First-principles data

1. tetragonal ordered Ta₀.₅Nb₀.₅Ir in P4/mmm: GGA-PBEsol volume 16 A^3/atom
2. Fe2CoPd5 in P4/mmm, -1.5% biaxial strain in the (100) plane: PET-OMat-S (machine-learned potential) volume 14 A^3/atom
3. monoclinic Ti₂IrNiSi₂ in P2₁/m, +0.75% uniaxial strain along [001]: PET-OMat-S (machine-learned potential) volume 14 A^3/atom
4. GaAlP2 in P3m1, -1.6% uniaxial strain along [0001]: GGA-PBE volume 21 A^3/atom
5. cubic YTaReZn in F4̄3m: GGA-PBE volume 18 A^3/atom
6. cubic perovskite SrZrO₃, at 5 GPa: GGA-PBE volume 14 A^3/atom; vs measured: SrZrO3 (Pnma) at ambient pressure: volume = 13.79 Å³/atom (diffraction)
7. trigonal ordered Si₀.₅Ge₀.₅ in P3m1: PET-OMAD-S (machine-learned potential) volume 21 A^3/atom
8. 1T-HfS₂: PBE+D3(BJ) volume 22 A^3/atom